Within rev-vdW-DF2, Al3 Ga5 Se7 Te1 [P3m1, #156] (-2.25% biaxial strain in the (0001) plane) is found to have an atomic volume of 25 Å³ per atom. Zr2CoNi [Amm2] (-2% uniaxial strain along [001]) was studied in GGA-PBEsol, where its atomic volume equals 16 Å³ per atom. Within rVV10, Si2HCl5 [P21/c] (+3.6% uniaxial strain along [001]) is found to have a calculated lowest direct band-gap energy E_dir of 4.672 eV. Ag1 Ga1 P2 Se6 [P-31c, #163] (+1% biaxial strain in the (0001) plane, other dimensions held) was studied in r2SCAN+D3(BJ) (remark: doubtful), where its direction-averaged hole mass m_h (harmonic mean) equals 0.951 mₑ. Within GFN1-xTB (tight binding), Si3GeC4 [P3m1] is found to have a total energy with respect to the Cm configuration with 42% unlike-atom pairs of 7.949 meV atom⁻¹. NaHg2InS4 [Cm] (on the lattice of AgHg2InS4) was studied in GGA-PBEsol, where its E_onset (α = 10 μm⁻¹) equals 2.072 eV, its reflectance (589 nm) equals 23.92 %, its n at 589 nm equals 2.820, its imaginary refractive index (589 nm) equals 0.484, its n at 193 nm equals 2.156 and its imaginary refractive index (193 nm) equals 1.583. Mn1 Te1 [I4/m, #87] (on the lattice of NiTe) was studied in GGA-PBEsol, where its net magnetic moment μ equals 1.2 Bohr magnetons per atom. Within PET-OMAD-S (machine-learned potential), Hf1 Nb1 S8 Sn2 [C2/m, #12] is found to have a lowest zone-center optical phonon frequency (negative if imaginary) of 19.17 cm^-1. Within HSE06, Co7 Ni2 Y3 [R-3m, #166] (remark: doubtful) is found to have an E_form of -0.2 eV per atom. NiB2SiO6 [R-3] was studied in HSE06, where its calculated E_gap equals 5.8 eV. Within TASK, C₆H₁₂O₆Re₂S₂ [P-1, #2] is found to have a calculated E_gap of 2.6 eV. Within r²SCAN, hcp Ta [P63/mmc] is found to have an atomic volume of 19 Å³ per atom. As measured, Ta (P-421m) has a volume of 18.41 Å³/atom (diffraction).